First-principles data

Task: estimate the HSE06+D3(BJ) result for VMo2TaS8 (P-6m2).
Answer: density of states within about 0.4 eV of the Fermi level 0.178 states/eV per atom, spin polarisation near the Fermi level 9.45 % and largest spin moment on one atom 1.171 μB

Q: What does r2SCAN+SOC give for P substituting for C (next to 6 Ti) in HfTi4C2N3 (R3m) (1 in 8)?
A: The density of states within about 0.4 eV of the Fermi level is 0.336 states/eV per atom.

Task: estimate the r2SCAN result for Pb<sub>Si</sub> in Pd<sub>5</sub>Si (No. 63) (substituted fraction x = 1/6).
Answer: density of states within about 0.4 eV of the Fermi level 0.679 states/eV per atom

Q: What does PBEsol give for V<sub>Zn</sub><sup>0</sup> in Al<sub>2</sub>CaZn<sub>4</sub> (No. 139) (28 atoms per supercell)?
A: The density of states within about 0.4 eV of the Fermi level is 0.352 states/eV per atom.

Task: estimate the PBEsol result for Cd substituting for Ag in Mg13Ag2 (P-1) (1 in 6).
Answer: density of states within about 0.4 eV of the Fermi level 0.363 states/eV per atom

Task: estimate the r2SCAN result for Au<sub>3</sub>Ni<sub>8</sub>Sc (No. 160) (remark: doubtful: the average over energy may be far from the value at the Fermi level itself, and can even change the other way).
Answer: density of states within about 0.4 eV of the Fermi level 1.023 states/eV per atom

Q: What does rVV10 give for Tl substituting for Ga in Mg6ZnGa (I4/mmm) (1 in 5) (remark: doubtful)?
A: The density of states within about 0.4 eV of the Fermi level is 0.376 states/eV per atom.

Task: estimate the PBEsol result for NiSiTi (No. 189) (remark: doubtful: the average over energy may be far from the value at the Fermi level itself, and can even change the other way).
Answer: density of states within about 0.4 eV of the Fermi level 0.658 states/eV per atom

Task: estimate the PBEsol result for Cu<sub>Co</sub><sup>0</sup> in CoCuRu<sub>2</sub> (No. 187) (36 atoms per supercell).
Answer: density of states within about 0.4 eV of the Fermi level 1.143 states/eV per atom, spin polarisation near the Fermi level 8.15 % and largest spin moment on one atom 0.874 μB

Task: estimate the HISS result for W<sub>Ti</sub> (site 3 of 3) in PdTi<sub>5</sub> (No. 65) (10% W-doped).
Answer: density of states within about 0.4 eV of the Fermi level 0.555 states/eV per atom

Q: What does r2SCAN give for Al<sub>8</sub>EuFe<sub>4</sub> (No. 139)?
A: The density of states within about 0.4 eV of the Fermi level is 0.802 states/eV per atom, the spin polarisation near the Fermi level is 17.08 % and the largest spin moment on one atom is 6.643 μB.

Q: What does r2SCAN+SOC give for Zn<sub>Au</sub> (site 1 of 3) in Au<sub>3</sub>PtY<sub>4</sub> (No. 25) (substituted fraction x = 1/12)?
A: The density of states within about 0.4 eV of the Fermi level is 0.629 states/eV per atom.

Task: estimate the r2SCAN+SOC result for a neutral Rh vacancy (4-fold site) in La2Rh3GaSi4 (P-4m2) (30-atom cell).
Answer: density of states within about 0.4 eV of the Fermi level 0.444 states/eV per atom

Task: estimate the HSE06 result for L10 FeNi (No. 123).
Answer: density of states within about 0.4 eV of the Fermi level 0.445 states/eV per atom, spin polarisation near the Fermi level -52.94 % and largest spin moment on one atom 3.132 μB
Experiment gives FeNi (alloy, Fm-3m) an ordered moment of 2.6 μB (for Fe, neutron diffuse scattering).

Q: What does r2SCAN+rVV10 give for ordered Hf<sub>0.5</sub>Zr<sub>0.5</sub>Ga (No. 5)?
A: The density of states within about 0.4 eV of the Fermi level is 0.522 states/eV per atom.

Task: estimate the PBEsol result for Mn<sub>Si</sub> in alpha-Pt<sub>2</sub>Si (substituted fraction x = 1/8) (remark: doubtful: the cell's symmetry or starting geometry may have kept it from a lower structure).
Answer: density of states within about 0.4 eV of the Fermi level 0.369 states/eV per atom

Task: estimate the HSE06 result for V<sub>Al</sub><sup>0</sup> in AlCr<sub>6</sub>P (No. 200) (32 atoms per supercell).
Answer: density of states within about 0.4 eV of the Fermi level 0.507 states/eV per atom

Task: estimate the PBEsol result for Al<sub>Mo</sub><sup>0</sup> in AlMoO<sub>6</sub>Sr<sub>2</sub> (No. 225) (40 atoms per supercell).
Answer: density of states within about 0.4 eV of the Fermi level 0.215 states/eV per atom, spin polarisation near the Fermi level 12.71 %, net spin moment of the cell 0.452 μB and largest spin moment on one atom 0.088 μB

Q: What does HSE06 give for Bi substituting for Sn (site 1 of 3) in Ba2Ir3AgSn4 (C222) (1 in 12)?
A: The density of states within about 0.4 eV of the Fermi level is 0.541 states/eV per atom.

Q: What does r2SCAN give for P<sub>S</sub> (site 1 of 3) in PtS<sub>6</sub>Ta<sub>2</sub> (No. 12) (substituted fraction x = 1/18)?
A: The density of states within about 0.4 eV of the Fermi level is 0.146 states/eV per atom.

Q: What does HSE06 give for C<sub>N</sub> (site 1 of 7) in Hf<sub>3</sub>N<sub>7</sub>Ti<sub>4</sub> (No. 107) (14.3% C-doped)?
A: The density of states within about 0.4 eV of the Fermi level is 0.266 states/eV per atom.

Q: What does PBEsol give for Mn<sub>3</sub>ReSi<sub>4</sub>Sr<sub>4</sub> (No. 121)?
A: The density of states within about 0.4 eV of the Fermi level is 0.708 states/eV per atom, the spin polarisation near the Fermi level is -9.75 %, the shear modulus (Hill average) is 23.52 GPa, the Young's modulus (Hill average) is 55.61 GPa, the highest zone-centre vibration of the computed cell is 379.3 cm⁻¹ and the largest spin moment on one atom is 2.297 μB.

Task: estimate the HSE06 result for Sn<sub>Hf</sub><sup>0</sup> (14-fold site) in Hf<sub>5</sub>Sn<sub>4</sub> (No. 193) (36 atoms per supercell).
Answer: density of states within about 0.4 eV of the Fermi level 0.409 states/eV per atom

Task: estimate the r2SCAN result for Mn<sub>Pt</sub> in AuCuInPt (No. 119) (substituted fraction x = 1/8).
Answer: density of states within about 0.4 eV of the Fermi level 0.322 states/eV per atom, spin polarisation near the Fermi level -6.19 %, net spin moment of the cell 3.727 μB and largest spin moment on one atom 4.053 μB